## SnMgN2 (space group P41212, no. 92)
DFT-r2SCAN results
formation energy: -0.46 eV per atom

## Lu2O2S (space group Pnma, no. 62)
DFT-r2SCAN results
volume: 15.4 Å³ per atom

## CeLa2O5 (space group Pnma, no. 62)
DFT-HSE06 results
computed band gap: 3.61 eV

## LuLiTe2 (space group R-3m, no. 166)
DFT-HSE06 results
computed band gap: 1.68 eV

## PbTlCl3 (space group Cmcm, no. 63)
r2SCAN+rVV10 results
net magnetic moment: 0.00 μB per atom

## Ag2LiF6 (space group Pc, no. 7)
DFT-r2SCAN results
density: 4.73 g/cm³
energy above competing phases: 46 meV/atom
cohesive energy: 3.05 eV/atom

## Li3TaS4 (space group Pmn21)
DFT-r2SCAN results
volume: 18.0 Å³ per atom

## Heusler GaNbRu2 (space group Fm-3m, no. 225)
DFT-PBE results
net magnetic moment: 0.00 μB per atom

## Cs2NiPdF6 (space group P4/mmm)
r2SCAN+U results
computed least direct gap: 2.01 eV

## Cu4Na2S3 (space group P-31m, no. 162)
r2SCAN+rVV10 results
volume: 17.5 Å³ per atom
measured: Cu4Na2S3 (C2/m): volume = 16.50 Å³/atom (diffraction)

## AuMgRbS2 (space group Cmme, no. 67)
HSEsol results
computed least direct gap: 2.93 eV
density: 4.89 g/cm³
energy above competing phases: 17 meV/atom

## PdNa2C2 (space group P-3m1, no. 164)
DFT-r2SCAN results
volume: 17.9 Å³ per atom